First-principles data

Task: estimate the PET-OMat-S (machine-learned potential) result for tetragonal Cl1 N1 Ni2 [P4̄m2].
Answer: lowest q = 0 optical phonon frequency ν_opt (minus sign if imaginary) 118.5 cm-1

Q: What does RPBE give for NaSnP [P63mc] (+2% biaxial strain in the (10-10) plane)?
A: The hole conductivity effective mass (directional harmonic mean) is 0.474 m_e, the elastic strain energy is 4.025 meV atom⁻¹ and the average in-plane stress (tensile positive) is 1.076 GPa.

Q: What does LAK give for rhombohedral indium gallium nitride InGaN₂ [R3̄m]?
A: The volume per atom is 11.3 A^3/atom.

Q: What does PBE+rVV10L give for tetragonal dimanganese arsenide [P4/nmm] (antiferromagnetic order between adjacent (110) planes)?
A: The magnetic moment is 0.43 Bohr magnetons per atom.

Task: estimate the GGA-PBEsol result for cubic Cs₃Rb intermetallic [Fm3̄m] ((111) in-plane biaxial strain of -1%).
Answer: electronic density of states near the Fermi level (within about 0.2 eV) 1.068 states/eV per atom, Fermi-surface average of vF 4.445 10⁵ m/s, elastic strain energy 0.315 meV atom⁻¹ and average in-plane stress (tensile positive) -0.055 GPa

Task: estimate the GGA-PBE result for cubic K₂TlIn intermetallic [F4̄3m].
Answer: volume per atom 34.4 A^3/atom

Q: What does GGA-PBE give for an isolated sheet of Cl1 N1 W1?
A: The mean nearest-neighbour distance is 2.202 Å, the thickness d from the bottommost to the topmost atom is 2.720 Å, the a-axis length is 3.141 Å and the average nearest-neighbor distance at the 3-coordinate Cl site is 2.629 Å.

Q: What does GGA-PBE give for willemite-II trisilicon tetranitride?
A: The calculated bandgap is 4.14 eV.
Experiment gives Si3N4 (amorphous) a band gap of 5.0 eV (stoichiometric).

Q: What does GGA-PBEsol give for 27R-carborundum (under uniaxial strain of +2.4% in the [11̄00] direction)?
A: The volume per atom is 10.5 A^3/atom.
In experiments on unstrained SiC (27-layer polytype, R3m), the volume is 10.34 Å³/atom (diffraction).

Q: What does GGA-PBEsol give for hexagonal RhCo₃ intermetallic [P6̄m2] (at 20 GPa)?
A: The volume per atom is 10.6 A^3/atom.

Q: What does GW (G0W0@PBE) give for alpha-tungstia [P4/nmm] ((110) in-plane biaxial strain of -3%)?
A: The calculated bandgap is 1.16 eV.
Experimentally, unstrained WO3 (P21/c) has a band gap of 2.6 eV (bulk).

Task: estimate the GGA-PBEsol result for tetragonal N2 O1 Ti2 Zr1 [I4mm] ((100) in-plane biaxial strain of +0.5%).
Answer: volume per atom 10.4 A^3/atom

Task: estimate the r²SCAN result for tetragonal potassium tantalum niobium oxide K₂TaNbO₆ [P4/mmm] (under uniaxial strain of +2.4% in the [001] direction).
Answer: calculated lowest direct band-gap energy E_dir 2.334 eV

Q: What does MACE-MPA-0 (machine-learned potential) give for cubic molybdenum palladium silicide MoPdSi [F4̄3m]?
A: The lowest q = 0 optical phonon frequency ν_opt (minus sign if imaginary) is 218.3 cm-1.

Task: estimate the GGA-PBEsol result for WMoN2 [P3m1] (+0.75% uniaxial strain along [0001]).
Answer: electronic density of states near the Fermi level (within about 0.2 eV) 0.645 states/eV per atom, elastic strain energy 0.930 meV atom⁻¹ and uniaxial stress σ (positive in tension) 3.516 GPa

Q: What does PET-OMat-S (machine-learned potential) give for rhombohedral manganese nickel silver antimonide Mn₂NiAgSb₂ [R3m] (remark: without LO-TO splitting)?
A: The highest optical phonon frequency at Γ is 226 cm-1.

Task: estimate the rev-vdW-DF2 result for rhombohedral Bi1 Sb3 Se3 Te3 [R3m] ((001) in-plane biaxial strain of -2.25%).
Answer: elastic strain energy 7.960 meV atom⁻¹ and average in-plane stress (tensile positive) -1.839 GPa

Q: What does GGA-PBE give for tetragonal W₂MnFe intermetallic [P4/mmm]?
A: The lowest q = 0 optical phonon frequency ν_opt (minus sign if imaginary) is 112.1 cm-1.

Q: What does GGA-PBEsol give for PdNi [P-3m1]?
A: The electronic density of states near the Fermi level (within about 0.2 eV) is 1.967 states/eV per atom, the Fermi-surface average of vF is 2.041 10⁵ m/s, the degree of spin polarisation around EF is -73.99 %, the Voigt–Reuss–Hill shear modulus is 59.66 GPa, the polycrystalline Young's modulus (Hill) is 163.3 GPa and the elastic stiffness c11 is 301.8 GPa.

Task: estimate the GGA-PBEsol result for HfZr3O8 [Amm2] (-3% biaxial strain in the (001) plane).
Answer: elastic strain energy 38.74 meV atom⁻¹ and average in-plane stress (tensile positive) -19.10 GPa

Task: estimate the GGA-PBEsol result for CsCuO2 [Cmcm] (remark: without LO-TO splitting).
Answer: highest optical phonon frequency at Γ 657 cm-1

Task: estimate the r2SCAN+SOC result for rhombohedral gallium arsenide Ga₆As [R3̄m] (remark: doubtful: it includes the strain energy of another functional's geometry).
Answer: E_f -0.02 eV per atom

Task: estimate the PBE+D3(BJ) result for monoclinic tungsten molybdenum telluride WMo₃Te₈ [Pm].
Answer: volume per atom 24.2 A^3/atom

Q: What does GGA-PBE give for a sheet of SnZnTe2 (-1.5% biaxial strain in its plane)?
A: The lowest q = 0 optical phonon frequency ν_opt (minus sign if imaginary) is 28.56 cm-1.

Task: estimate the GGA-PBEsol result for Ba2ZrTiO6 [Fm-3m] (-2.4% uniaxial strain along [001]).
Answer: calculated lowest direct band-gap energy E_dir 2.310 eV

Q: What does MACE-MPA-0 (machine-learned potential) give for tetragonal barium calcium lead selenide BaCa₂PbSe [P4/mmm] (remark: without LO-TO splitting)?
A: The highest optical phonon frequency at Γ is 214 cm-1.

Q: What does PET-OMat-S (machine-learned potential) give for trigonal MnCo₂ intermetallic [P3̄m1]?
A: The volume per atom is 10.2 A^3/atom.

Q: What does PET-OMat-S (machine-learned potential) give for theta-CuGa₂ [P4/mmm] ((001) in-plane biaxial strain of +4.5%)?
A: The elastic strain energy is 18.05 meV atom⁻¹ and the average in-plane stress (tensile positive) is 3.494 GPa.

Task: estimate the GGA-PBEsol result for D03 Cu₃Sn.
Answer: volume per atom 13.9 A^3/atom
Experiment gives Cu3Sn (Cmcm) a volume of 14.29 Å³/atom (293 K, diffraction).

Task: estimate the GGA-PBEsol result for rhombohedral lithium hafnium oxide Li₈HfO₆ [R3̄] ((0001) in-plane biaxial strain of +2%).
Answer: conduction-band effective mass 0.62 m_e

Task: estimate the SevenNet-l3i5 (machine-learned potential) result for trigonal magnesium zinc oxide MgZnO₂ [P3m1] (P3m1 chemical order, 33% hetero-pairs).
Answer: volume per atom 12.3 A^3/atom

Task: estimate the WC result for hcp Ni [P63/mmc].
Answer: electronic density of states near the Fermi level (within about 0.2 eV) 2.045 states/eV per atom, degree of spin polarisation around EF -83.22 % and maximum spin magnetic moment on a single atom 0.681 Bohr magnetons
In experiments on Ni (Fm-3m), the ordered moment is 0.62 μB (for Ni, neutron scattering).